Rb2Cu2TiS4 (P42/mcm): calculated and measured properties

Volume
- calculated, PBE+D3: 22.29 Å³/atom
- calculated, optB86b-vdW: 22.63 Å³/atom
- calculated, DFT (PBE): 23.75 Å³/atom
- calculated, DFT (PBEsol): 22.2 Å³/atom
- calculated, BEEF-vdW: 24.32 Å³/atom
- calculated, vdW-DF3-opt2: 22.5 Å³/atom
- calculated, PET-OMat-S (machine-learned potential): 23.58 Å³/atom
- calculated, DFT-LDA: 21.13 Å³/atom
- calculated, r2SCAN+D3: 22.43 Å³/atom
- calculated, AM05: 22.76 Å³/atom
- calculated, r2SCAN meta-GGA: 23.09 Å³/atom
- calculated, PBE0: 23.58 Å³/atom
- calculated, HSE06 hybrid DFT: 23.64 Å³/atom
- calculated, r2SCAN0: 23.22 Å³/atom
- lab: 22.95 Å³/atom (153 K, diffraction)

Lattice constant c
- calculated, r2SCAN+D3: 13.13 Å
- calculated, r2SCAN meta-GGA: 13.29 Å
- calculated, r2SCAN+rVV10: 13.15 Å
- calculated, rev-vdW-DF2: 13.15 Å
- calculated, HSE06 hybrid DFT: 13.32 Å
- calculated, DFT-LDA: 12.86 Å
- calculated, DFT (PBE): 13.44 Å
- calculated, rVV10: 13.21 Å
- calculated, B3LYP: 13.58 Å
- calculated, PBE0: 13.31 Å
- calculated, DFT (PBEsol): 13.1 Å
- calculated, BEEF-vdW: 13.51 Å
- calculated, revPBE+D3: 13.1 Å
- calculated, revTPSS: 13.29 Å
- lab: 13.154 Å (153 K, X-ray diffraction)
- lab: 13.154 Å (153 K, diffraction)

Band gap
- calculated, HSE06+D3: 2.56 eV
- calculated, DFT (PBE): 1.65 eV
- calculated, DD-r2SCANH with spin-orbit coupling, on the r2SCAN structure: 3.17 eV
- calculated, r2SCAN0: 3.47 eV
- calculated, DFT-LDA: 1.53 eV
- calculated, r2SCAN meta-GGA: 1.85 eV
- calculated, HLE17, on the r2SCAN structure: 1.93 eV
- calculated, DFT (PBEsol): 1.60 eV
- calculated, r2SCAN+D4: 1.83 eV
- calculated, TASK, on the r2SCAN structure: 2.22 eV
- calculated, r2SCAN with its own U and V, on the r2SCAN structure: 1.96 eV
- calculated, HSE06 hybrid DFT: 2.63 eV
- calculated, PBE0: 3.33 eV
- calculated, rev-vdW-DF2: 1.61 eV
- lab: 2.19 eV (optical absorption)

Lattice constant a
- calculated, revTPSS: 5.562 Å
- calculated, r2SCAN meta-GGA: 5.593 Å
- calculated, DFT-LDA: 5.438 Å
- calculated, DFT (PBEsol): 5.522 Å
- calculated, DFT (PBE): 5.64 Å
- calculated, r2SCAN+rVV10: 5.553 Å
- calculated, HSE06 hybrid DFT: 5.652 Å
- calculated, LAK: 5.657 Å
- calculated, HSEsol: 5.56 Å
- calculated, optB86b-vdW: 5.569 Å
- calculated, RPBE: 5.753 Å
- calculated, optB88-vdW: 5.604 Å
- calculated, PBE0: 5.646 Å
- calculated, B3LYP: 5.757 Å
- lab: 5.605 Å (153 K, X-ray diffraction)